At the r2SCAN+D3(BJ) level, C6H6In2I2Se4 in P-1 (pressurized to 1 GPa) (remark: doubtful) shows a directional harmonic mean hole mass ⟨1/mh*⟩⁻¹ of 3.379 m_e.

At the r2SCAN level, Eu2PtCuAl4 in Amm2 shows a formation enthalpy of -0.67 eV atom⁻¹.

At the PBEsol level, TiNb3Co7Pt in R3m shows a formation enthalpy of -0.27 eV atom⁻¹.

According to AM05, tetragonal CaTiO3 in I4/mcm (-1.5% biaxial strain in the (001) plane) has a calculated minimum direct band gap of 2.353 eV. In experiments on unstrained CaTiO3 (orthorhombic perovskite, Pnma), the smallest direct gap is 3.5 eV (Gamma-Gamma, approximate).

According to rVV10, C10HgMn2O10 in P-1 (+4.5% (010) biaxial strain) has an energy relative to the unstrained structure of 3.068 meV per atom and a mean in-plane stress σ∥ (positive = tensile) of 0.597 GPa.

According to PBEsol, NaHg2GaS4 in I-42m (+2.25% (001) biaxial strain) has an electron band mass of 0.11 m_e.

At the SevenNet-l3i5 (machine-learned potential) level, Tl2SnCl6 in Fm-3m shows a V/N of 30.1 A^3/atom. In the lab, it shows a volume of 27.53 Å³/atom (diffraction).

At the PBEsol level, Ba2MnIn2O6 in R-3m shows a largest atomic spin magnetic moment of 2.799 μ_B.

According to OFR2, Ru has a V/N of 13.4 A^3/atom. As measured, Ru (P63/mmc) has a volume of 13.57 Å³/atom (diffraction).

According to RPA@r2SCAN, Ta3C4 in Immm (remark: doubtful: the cell's symmetry or starting geometry may have kept it from a lower structure) has a formation enthalpy of 0.27 eV atom⁻¹.

At the PBEsol level, Ti3NbRu3Co in P4mm shows a transverse acoustic velocity vT in polycrystalline form of 3.188 km/s and a θD from the mean sound velocity of 439.9 K.

According to PBEsol, V2Pd3Pt3 in Fmmm has a lowest optical phonon frequency at Γ (imaginary shown as negative) of 52.28 cm⁻¹.

At the LDA level, Pd3FePt4 in P4/mmm shows a formation enthalpy of -0.09 eV atom⁻¹.

At the r2SCAN level, Pb5CdSe3Te3 in P3m1 (on the lattice of Pb5ZnSe3Te3) shows a calculated minimum direct band gap of 0.952 eV.

According to MACE-MPA-0 (machine-learned potential), La6AgAuO12 in C2/m (-3% (001) biaxial strain) has an energy relative to the unstrained structure of 21.37 meV per atom and a mean in-plane stress σ∥ (positive = tensile) of -7.330 GPa.

At the r2SCAN level, InSbS4 in P-1 shows a density of states within about 0.4 eV of the Fermi energy of 0.258 states/eV per atom.

At the optB88-vdW level, Nb3Ru3Ga2 in R3m shows a density of states within about 0.2 eV of the Fermi energy of 0.758 states/eV per atom.

According to rev-vdW-DF2, TeSeO4 in Pmmn has a V/N of 15.5 A^3/atom. As measured, TeSeO4 (P1) has a volume of 15.14 Å³/atom (diffraction).

At the WC level, Ni2CuGa in P4/mmm shows a density of states within about 0.2 eV of the Fermi energy of 0.294 states/eV per atom.

According to PBEsol, Tl2PbBr4 in C2/m ([100] axis strained uniaxially by -2.4%) has a directional harmonic mean hole mass ⟨1/mh*⟩⁻¹ of 0.366 m_e, an energy relative to the unstrained structure of 0.429 meV per atom and an applied uniaxial stress (σ > 0 for tension) of -0.130 GPa.

According to PBEsol, a 2D form of SnGeSe4 has an electron affinity χ of 5.52 eV.

According to PBEsol, ThFe2Si2 in I4/mmm ([100] axis strained uniaxially by -2.4%) has a V/N of 15.1 A^3/atom.

At the GLLB-SC level, C14H14N4O4 in P-1 (pressurized to 1 GPa) (remark: doubtful) shows an electron band mass of 3.16 m_e.

According to vdW-DF2, MgZn2Cl6 in C2/m has an electron band mass of 0.43 m_e.